Simulation summary

## Ag₄TeO₅ (space group No. 15)
r²SCAN results
second-order elastic constant C44: 12.1 GPa
second-order elastic constant C55: 15.9 GPa
second-order elastic constant C66: 7.1 GPa
second-order elastic constant C15: 5.5 GPa
second-order elastic constant C25: -3.4 GPa
second-order elastic constant C35: -3.6 GPa

## TlFr₅Br₆ (space group No. 12)
r2SCAN+rVV10 results
minimum thallium–bromine bond distance d_min: 3.40 Å
minimum francium–bromine bond distance d_min: 3.62 Å

## SnPbTe₂ (space group No. 160)
r2SCAN shifted to the HSE06 gap + SOC results
calculated excess of the optical onset over the energy gap: 0.41 eV
direct absorption onset at α = 10 μm⁻¹: 1.01 eV
linear absorption coefficient (direct transitions, 589 nm): 66 per μm
theoretical maximum power conversion efficiency of a 0.5 μm thick solar cell from direct absorption: 1.2 %

## monoclinic Lu₂O₃ (space group No. 12)
HSE06 results
calculated smallest direct band-gap energy Eg,dir: 5.74 eV
calculated electronic band gap Eg with SOC included: 5.69 eV
calculated spin-orbit-corrected direct band-gap energy: 5.71 eV
observed: Lu2O3 (Ia-3): band gap 5.5 eV (optical edge); Lu2O3 (cubic, Ia-3): band gap 5.8 eV

## Cu3MnSe4 (space group P-43m)
r²SCAN results
principal EFG component Vzz at the Cu site: -1.44 ×10²¹ V/m²
copper electric field gradient (EFG) asymmetry parameter: 0.00
absolute value of the nuclear quadrupole coupling constant of copper: 7.68 MHz
position of the highest-frequency peak in the copper NQR spectrum: 3.84 MHz
principal EFG component Vzz at the Mn site: 0.00 ×10²¹ V/m²
principal EFG component Vzz at the Se site: 4.97 ×10²¹ V/m²

## KPI₄ (space group No. 5)
r2SCAN + SOC results
spin-splitting energy ΔE (VB): 26 meV
spin-splitting coefficient αVB: 0.14 eV Å
conduction-band spin splitting: 6 meV
conduction-band spin-splitting constant α: 0.16 eV Å

## Ag₅Mg₅La₂ (space group No. 47)
r²SCAN results
second-order elastic constant C11: 93.0 GPa
second-order elastic constant C12: 42.9 GPa
second-order elastic constant C13: 53.2 GPa
second-order elastic constant C22: 86.0 GPa
second-order elastic constant C23: 36.3 GPa
second-order elastic constant C33: 87.2 GPa

## CoSr₄O₆ (space group No. 167)
HSE06 results
largest sphere-integrated Co moment magnitude: 1.18 Bohr magnetons

## Ti2WO6 (space group C2/m)
r2SCAN+U results
mh at 32° to the (100) plane normal: 0.54 m_e
hole eff. mass (b direction): 1.1 m_e
effective mass of holes at 32° to the c-axis: 1.2 m_e

## Rb3Bi2As (space group C2/c)
r2SCAN+rVV10 results
average Rb Bader charge: 0.72 e
average Bi Bader charge: -0.61 e
average As Bader charge: -0.93 e

## CuRb₄Ge₂O₇ (space group No. 2)
r²SCAN results
minimum germanium–oxygen bond distance d_min: 1.71 Å
minimum copper–oxygen bond distance d_min: 1.97 Å
minimum rubidium–oxygen bond distance d_min: 2.79 Å

## RhPt₂Si (space group No. 12)
r²SCAN results
reflectivity at 450 nm: 56 %
reflectivity at 550 nm: 57 %
reflectivity at 633 nm: 57 %
reflectivity at 650 nm: 58 %

## Ni₂TiY (space group No. 123)
r²SCAN results
⟨V_Bader⟩(Y): 15.8 Å³
⟨V_Bader⟩(Ti): 10.1 Å³
⟨V_Bader⟩(Ni): 19.1 Å³

## K2FeBr4 (space group P-1)
r2SCAN+U+rVV10 shifted to the HSE06 gap results
zero-frequency electronic refractive index: 1.72
high-frequency relative permittivity: 2.94
refractive index n (λ = 589 nm): 1.75
optical birefringence (λ → ∞): 0.022
optical birefringence at 589 nm: 0.024
Abbe number (νd): 30

## Nd(IO3)3 (space group P21/c)
r²SCAN results
electron effective mass mn* (density of states): 5.4 m_e
effective conduction band density of states (300 K): 3.1e+20 cm^-3
gap to the next-higher conduction band: 0.00 eV
hole effective mass mh*: 5.3 m_e
density-of-states mass md* for holes: 4.5 m_e
effective density of states in the valence band at 300 K: 2.4e+20 cm^-3

## CsCeGeSe4 (space group P21)
r2SCAN+rVV10 results
saturation magnetisation μ_0M_s: 0.053 T